DFT results

According to PET-OMAD-S (machine-learned potential), Ru2PtAl3 (#65) (at 3 GPa) has a lowest optical phonon frequency at Γ (imaginary shown as negative) of 117.3 cm^-1.
At the PET-OMat-S (machine-learned potential) level, Ta4V2N3 (C2/m) shows a cell volume per atom of 13 Å³/atom.
At the GGA-PBEsol level, Cs2NaAlBr3F3 (#42) shows a cell volume per atom of 26 Å³/atom.
Experiment gives PdSe2 (orthorhombic puckered pentagonal layered, Pbca) at ambient pressure a highest zone-centre phonon of 271.5 cm⁻¹ (300 K, Raman). According to HSE06+D3(BJ), 1T-PdSe2 (P-3m1) (at 1 GPa) (remark: without LO-TO splitting) has an ω_max(Γ) of 252 cm^-1.
According to HSE, LiHfCu4 (#216) has a calculated band gap E_g of 0.0 eV.
According to r²SCAN, Cs4Cu3Ag (#25) (+1% biaxial strain in the (001) plane) has an energy relative to the unstrained structure of 0.508 meV/atom and an average in-plane normal stress (+ tensile, − compressive) of 0.199 GPa.
According to r2SCAN+rVV10, TaIn2F8 (#12) has a lowest optical phonon frequency at Γ (imaginary shown as negative) of -134.0 cm^-1.
According to HSE, AuGaS2 (#122) (remark: without LO-TO splitting) has an ω_max(Γ) of 359 cm^-1.
According to r²SCAN, InAlZn2 (#123) has a Drude ħω_p (rms average over x, y and z) of 10.76 eV, a bare in-plane plasma frequency ω_p,ab of 11.32 eV, a c-axis Drude plasma frequency of 9.529 eV, a directionally averaged resistivity–mean free path product of 6.896 10⁻¹⁶ Ω m², a resistivity–mean free path product in the basal plane of 6.228 10⁻¹⁶ Ω m² and a (ρλ)_c of 8.776 10⁻¹⁶ Ω m².
At the GGA-PBEsol level, CaMgCu (#129) shows a density of states within about 0.2 eV of the Fermi energy of 0.581 states/eV per atom, a G_Hill of 20.15 GPa, a Hill Young's modulus E_H of 52.08 GPa, a C11 of 62.26 GPa, a C12 of 35.94 GPa and a C13 of 29.39 GPa.
At the HSE level, Ba4H4ICl3 (I4mm) shows a calculated minimum direct energy gap of 4.318 eV.
At the HSE level, Nb3Co2Cu (#164) (-2% uniaxial strain along [11-20]) shows a calculated band gap E_g of 0.0 eV.
At the GGA-PBEsol level, Li4HgN2 (#166) shows a ΔE_f of -0.3 eV per atom.
According to r2SCAN+SOC, B2 strontia has a relative energy (rocksalt phase = 0) of 380.9 meV/atom.
At the PET-OMAD-S (machine-learned potential) level, Ta3In (#123) (+2.4% uniaxial strain along [001]) shows an energy relative to the unstrained structure of 4.317 meV/atom and a uniaxial stress (tension positive) of 2.981 GPa.
At the HSE level, Sr2YAgS4 (#10) shows a calculated band gap E_g of 1.9 eV.